{"formula": "MgHg4Te5", "sg": "I-4m2", "xc": "r2SCAN meta-GGA", "mean atomic volume [Å³/atom]": 35.0}
{"formula": "NaCaBO3", "sg": "Pc", "xc": "r2SCAN meta-GGA", "crystallographic density D_x [g/cm³]": 2.82, "energy above the convex hull of competing phases [meV atom⁻¹]": -18, "cohesive energy per atom [eV atom⁻¹]": 5.76}
{"formula": "SrGeO3", "sg": "Pm-3m", "observed": "SrGeO3 (C2/c): volume = 15.91 Å³/atom (293 K, diffraction)", "xc": "r2SCAN meta-GGA", "mean atomic volume [Å³/atom]": 11.0}
{"formula": "YVO4", "sg": "I41/amd", "observed": "band gap = 3.5 eV", "xc": "DD-RSH-CAM with spin-orbit coupling", "calculated energy gap [eV]": 6.11}
{"formula": "MgZnO2 (magnesium zinc oxide)", "sg": "P3m1, No. 156", "xc": "first-order quasi-harmonic phonons in HSE06 (with r²SCAN's k-mesh correction)", "vibrationally corrected HSE06 volume V at room temperature [Å³/atom]": 11.98, "fraction of the positive expansion contribution compensated by NTE modes (mode Grüneisen parameter γ_i < 0) at room temperature, calculated with HSE06 [%]": 18}
{"formula": "kesterite CZTS", "observed": "volume = 20.02 Å³/atom (293 K, diffraction)", "xc": "HSE06 hybrid DFT", "mean atomic volume [Å³/atom]": 20.2}
{"formula": "Sc3CrO6 (scandium chromium oxide)", "sg": "R-3, No. 148", "xc": "r²SCAN+U", "remark": "the magnetic order is undecided", "largest atomic magnetic moment [μ_B]": 2.46, "μ_0M_s [T]": 0.31, "energy of the lowest non-ferromagnetic order relative to the ferromagnetic state [meV per magnetic atom]": -0.2}
{"formula": "NaTlNiF6 (sodium thallium nickel fluoride)", "sg": "P-31c, No. 163", "xc": "HSE06 hybrid DFT", "formation energy [eV atom⁻¹]": -2.30}
{"formula": "SrSmGa3O7 (strontium samarium gallium oxide)", "sg": "Cmm2, No. 35", "xc": "r2SCAN meta-GGA", "crystallographic density D_x [g/cm³]": 5.54, "energy above the convex hull of competing phases [meV atom⁻¹]": 11}
{"formula": "Al(NO3)3·6H2O", "sg": "C2/c, No. 15", "case": "(111) slab", "xc": "r2SCAN meta-GGA", "surface energy [J/m^2]": 0.22}
{"formula": "Cd2AsI", "sg": "I-42d, No. 122", "xc": "HSE06 hybrid DFT", "calculated minimum direct energy gap [eV]": 1.49}
{"formula": "MgSeO3", "sg": "Pnma", "xc": "HSE06+D3", "calculated minimum direct energy gap [eV]": 5.99, "crystallographic density D_x [g/cm³]": 4.57, "energy above the convex hull of competing phases [meV atom⁻¹]": 18}